compound; symmetry; case; theory; remark; result; experiment
Au3AsS3; R3c; -; DFT (r2SCAN); signs depend on the cell's orientation; "piezoelectric stress coefficient (e15) -0.13 C/m²; piezoelectric stress coefficient (e22) -0.02 C/m²; piezoelectric stress coefficient (e31) -0.16 C/m²; piezoelectric stress coefficient (e33) -0.39 C/m²"; -
ilmenite-type zinc metastannate; R-3; -; DFT (r2SCAN); -; "band edge's slope at 300 K (valence edge at a fixed lattice) 0.36 meV/K; band edge's zero point shift (valence edge at a fixed lattice) 267 meV; band edge's shift at 300 K (valence edge at a fixed lattice) 324 meV"; -
monoclinic niobium ditelluride; C2/m; -; PBEsol + spin-orbit coupling; -; resistivity at 300 K 97.0 μΩ cm; resistivity 130 μΩ cm (single crystal, 300 K)
SrCo2Al9; P6/mmm; -; DFT (r2SCAN); -; "rms displacement at 298 K (Sr, c) 0.089 Å; rms displacement at 298 K (Sr, perpendicular to c) 0.133 Å; rms displacement at 298 K (Co, c) 0.062 Å; rms displacement at 298 K (Co, perpendicular to c) 0.062 Å; rms displacement at 298 K (Al, c) 0.079 Å; rms displacement at 298 K (Al, perpendicular to c) 0.083 Å"; -
barium iodate (Ba(IO3)2); C2/c; conduction electrons; r2SCAN + spin-orbit coupling; -; "Seebeck coefficient at 300 K (doping 1e+18 per cm³) -609 μV/K; Seebeck coefficient at 300 K (doping 1e+19 per cm³) -412 μV/K; Seebeck coefficient at 300 K (doping 1e+20 per cm³) -222 μV/K; Seebeck coefficient at 300 K (doping 1e+21 per cm³) -65 μV/K"; -
Ca2MnAs2; Cmc21; -; DFT (r2SCAN); without LO-TO splitting; top optical phonon 250 cm⁻¹; -
AgSeF6; Fm-3m; -; DFT (r2SCAN); -; "nearest neighbours (Se–F) 1.86 Å; nearest neighbours (Ag–F) 2.28 Å"; -
CaCuMg30O32; P4/mmm; -; DFT (r2SCAN); -; "vibrational free energy (50 K) 73 meV/atom; vibrational free energy (100 K) 72 meV/atom; vibrational free energy (200 K) 68 meV/atom; vibrational free energy (298 K) 57 meV/atom; vibrational free energy (600 K) -12 meV/atom; vibrational free energy (1000 K) -159 meV/atom"; -
MgMn2O4; Imma; at 300 K; r2SCAN+U; -; "cubic forces at classical thermal displacements percent of harmonic 15; four phonon percent of heat carrying phonons scattering 3; tunnelling percent of conductivity 2"; -
BiMgIO6; P312; T = 300 K; DFT (r2SCAN); -; "frequency below which heat is carried in 100 nm grains (50%) 77 cm-1; frequency below which heat is carried in 100 nm grains (90%) 387 cm-1"; -
Ca2MgAs2; Cmc21; conduction electrons; r2SCAN + spin-orbit coupling; -; "highest power factor over relaxation time (300 K) 4.7 ×10¹⁰ W/(m K² s); highest power factor over relaxation time (600 K) 14 ×10¹⁰ W/(m K² s); highest power factor over relaxation time (900 K) 26 ×10¹⁰ W/(m K² s)"; -
SrCu4As2; R-3m; -; r2SCAN + spin-orbit coupling; The undoped crystal's own electrons and holes change the coefficient by 10 μV/K or more up to 10²¹ per cm³ at 300 K, up to 10²¹ at 600 K and up to 10²¹ at 900 K, and the second set's often at heavier doping and lower temperature too. Those values, of which some even have their sign reversed, hang on the overlap, and on giving electrons and holes the same relaxation time. r2SCAN can close a real gap. HSE06 gives these bands no gap; "undoped Seebeck coefficient with scattering by density of states (300 K) -19 μV/K; undoped Seebeck coefficient with scattering by density of states (600 K) -30 μV/K; undoped Seebeck coefficient with scattering by density of states (900 K) -35 μV/K"; -
Cd4OS3; Pmn21; -; DFT (r2SCAN); -; "electron Frohlich coupling 0.533; electron polaron binding 22 meV; electron polaron mass 0.16 m_e; hole Frohlich coupling 1.43; hole polaron binding 59 meV; mean longitudinal polar phonon 41 meV"; -
boron nitride (BN); P63/mmc; -; r2SCAN+rVV10; "has imaginary modes; without LO-TO splitting"; top optical phonon 1374 cm⁻¹; highest zone-centre phonon 1366 cm⁻¹ (hexagonal, AA' stacking, Raman spectroscopy)
Mg2CdO3; Cc; -; DFT (r2SCAN); signs depend on the cell's orientation; "Pockels coefficient (r33) -2.69 pm/V; Pockels coefficient (r11) 1.65 pm/V; Pockels coefficient (r62) -1.61 pm/V; Pockels coefficient (r21) -1.58 pm/V; Pockels coefficient (r13) 0.98 pm/V; Pockels coefficient (r23) 0.91 pm/V"; -
AgCd2InS4; Cm; at 300 K; r2SCAN+rVV10; -; "lattice thermal conductivity within one 100 nm grain (a) 0.79 W/(m K); lattice thermal conductivity within one 100 nm grain (b) 1.3 W/(m K); lattice thermal conductivity within one 100 nm grain (c) 0.77 W/(m K)"; -